DFT results

At the r2SCAN+rVV10 level, LiCuTe [F-43m] shows a V/N of 19.7 Å3/atom.
According to r2SCAN+rVV10, Cu4WSe5 [P3] has a V/N of 19.4 Å3/atom.
According to r2SCAN+rVV10, orthorhombic CrMnAsF [#59] has a V/N of 14.8 Å3/atom.
According to r²SCAN, monoclinic Ba2AgC [#5] has a V/N of 35.1 Å3/atom.
According to optB86b-vdW, trigonal SnSb4Se4 [#164] has a V/N of 28.0 Å3/atom.
According to r2SCAN+rVV10, tetragonal SrMgPF [#129] has a V/N of 19.6 Å3/atom.
According to r2SCAN+rVV10, triclinic SnWO3 [#1] has a V/N of 14.7 Å3/atom.
At the r²SCAN level, monoclinic Ru2Cu4Si [#8] shows a V/N of 12.1 Å3/atom.
At the r²SCAN level, Ba2Ti2Te5 [P-1] shows a V/N of 33.8 Å3/atom.
According to r²SCAN, CuSi2 [Cmcm] has a V/N of 16.8 Å3/atom.
According to r²SCAN, trigonal HfFeZn2 [#156] has a V/N of 15.2 Å3/atom.
According to HSEsol, rhombohedral Bi2Cu4Te3Se2 [#166] has a V/N of 24.0 Å3/atom.
According to r2SCAN+rVV10, hexagonal MoMnRh6 [#187] has a V/N of 13.8 Å3/atom.
According to r²SCAN, orthorhombic Li2TaO3 [#40] has a V/N of 9.2 Å3/atom.
According to PBEsol, tetragonal Ta2WC2 [#139] has a V/N of 12.2 Å3/atom.
At the r²SCAN level, cubic KTl2ScF6 [#225] shows a V/N of 18.2 Å3/atom.
According to HSE06, monoclinic Na5Cd2InZr2O10 [#5] has a V/N of 12.7 Å3/atom.
According to r2SCAN+U, hexagonal Cu3VO3 [#194] has a V/N of 12.1 Å3/atom.
According to HSE06, Zr2GeN4 [Pnma] has a V/N of 12.6 Å3/atom.
According to r²SCAN, rock salt GdO has a V/N of 14.5 Å3/atom.
According to r2SCAN+rVV10, rhombohedral In2Ge3Sb2 [#166] has a V/N of 27.0 Å3/atom.
At the PBEsol level, orthorhombic Ca3Be2Si3 [#63] shows a V/N of 19.6 Å3/atom.
At the r²SCAN level, Y3NiHfN5 [C2/m] shows a V/N of 12.7 Å3/atom.
At the r2SCAN+rVV10 level, monoclinic PbZnO2(OH)2 [#14] shows a V/N of 9.6 Å3/atom.
At the r²SCAN level, tetragonal SrIr2O5 [#100] shows a V/N of 12.4 Å3/atom.
At the r2SCAN+rVV10 level, rhombohedral Al2HfSe5 [#160] shows a V/N of 23.8 Å3/atom.
At the r²SCAN level, tetragonal SrO2 [#87] shows a V/N of 19.1 Å3/atom. In the lab, SrO2 (I4/mmm) shows a volume of 13.76 Å³/atom (diffraction).
According to r²SCAN, AgCuAl2S4 [Pc] has a V/N of 19.8 Å3/atom.
According to r2SCAN+rVV10, tetragonal MgCu2Sb2 [#115] has a V/N of 21.6 Å3/atom.
According to r²SCAN, monoclinic Cu4O [#15] has a V/N of 11.2 Å3/atom.
At the r2SCAN+U+rVV10 level, monoclinic NiMo2O7 [#15] shows a V/N of 11.2 Å3/atom.
At the r²SCAN level, tetragonal TmCrGe [#129] shows a V/N of 19.5 Å3/atom.